Calculated properties

* MoSeF7 (P21/c): r2SCAN+U+rVV10 cell volume per atom 14.6 A^3/atom
* Co<sub>4</sub>BaO<sub>5</sub> (I-4): DFT-r2SCAN cell volume per atom 13.1 A^3/atom
* MgLiCsH<sub>4</sub> (R3m): DFT-r2SCAN cell volume per atom 15.0 A^3/atom
* NbGe<sub>2</sub> (Cmcm), non-spin-polarized: DFT-r2SCAN cell volume per atom 16.8 A^3/atom
* NiCu6Sn (P4/nmm): DFT-r2SCAN cell volume per atom 12.5 A^3/atom
* TiSeF<sub>8</sub> (I-4): r2SCAN+rVV10 cell volume per atom 15.2 A^3/atom
* LiCuPO4 (P21/c): DFT-HSE06 cell volume per atom 10.2 A^3/atom
* Ru<sub>2</sub>ZnO<sub>5</sub> (Cmcm): DFT-r2SCAN cell volume per atom 11.9 A^3/atom
* PtNiGeO<sub>5</sub> (P-1): r2SCAN+U cell volume per atom 10.4 A^3/atom
* Ir<sub>4</sub>O<sub>7</sub> (Imma), non-spin-polarized: DFT-r2SCAN cell volume per atom 10.9 A^3/atom
* RbH2SeI (Pmma): r2SCAN+rVV10 cell volume per atom 31.2 A^3/atom
* CuSiO<sub>3</sub> (Pmma): DFT-HSE06 cell volume per atom 12.7 A^3/atom [lab value: CuSiO3 (R-3): volume = 15.50 Å³/atom (diffraction)]
* MnCoIrSi (F-43m): r2SCAN+rVV10 cell volume per atom 12.3 A^3/atom
* Al<sub>5</sub>Ni<sub>3</sub>Be<sub>4</sub>O<sub>16</sub> (P1): DFT-HSE06 cell volume per atom 8.3 A^3/atom
* Al<sub>3</sub>GaO<sub>6</sub> (P321): r2SCAN+U cell volume per atom 8.8 A^3/atom
* Ag4RuO5 (P2/c): DFT-r2SCAN cell volume per atom 14.0 A^3/atom
* infinite-layer FeSrO<sub>2</sub>: r2SCAN+U cell volume per atom 13.9 A^3/atom [lab value: volume = 13.84 Å³/atom (diffraction)]
* MnCr2O4 (Fd-3m): r2SCAN+U cell volume per atom 10.8 A^3/atom [lab value: volume = 10.72 Å³/atom (diffraction)]
* DyK<sub>3</sub>F<sub>6</sub> (P-31m): DFT-r2SCAN cell volume per atom 24.9 A^3/atom
* InFeO<sub>3</sub> (P6<sub>3</sub>/mmc): r2SCAN+U cell volume per atom 11.8 A^3/atom
* CoMgS<sub>2</sub> (Pmn2<sub>1</sub>): r2SCAN+rVV10 cell volume per atom 17.5 A^3/atom
* Cr<sub>22</sub>CoCd<sub>7</sub>S<sub>40</sub> (C2): DFT-r2SCAN cell volume per atom 19.0 A^3/atom
* zincblende ScP: r2SCAN+rVV10 cell volume per atom 25.8 A^3/atom [lab value: ScP (Fm-3m): volume = 18.74 Å³/atom (diffraction)]
* TiSbTe<sub>4</sub> (P1): r2SCAN+rVV10 cell volume per atom 31.2 A^3/atom
* LaNbSn2 (Cmcm): DFT-r2SCAN cell volume per atom 27.3 A^3/atom
* Fe<sub>2</sub>P<sub>2</sub>O<sub>7</sub>Cl<sub>2</sub> (C2): DFT-r2SCAN cell volume per atom 17.7 A^3/atom
* Sr3La3Al3Ti2ReO18 (P1): DFT-HSE06 cell volume per atom 11.4 A^3/atom
* Zr<sub>2</sub>CO<sub>2</sub> (P2<sub>1</sub>/m): r2SCAN+rVV10 cell volume per atom 12.2 A^3/atom
* Ge<sub>3</sub>As<sub>6</sub>S (C2/m): r2SCAN+rVV10 cell volume per atom 24.7 A^3/atom
* SrMnF6 (R-3): DFT-r2SCAN cell volume per atom 12.2 A^3/atom
* HfO(NO3)2 (Pnma): r2SCAN+rVV10 cell volume per atom 12.5 A^3/atom
* Mo<sub>2</sub>WMgSe<sub>6</sub> (P-1): r2SCAN+rVV10 cell volume per atom 20.4 A^3/atom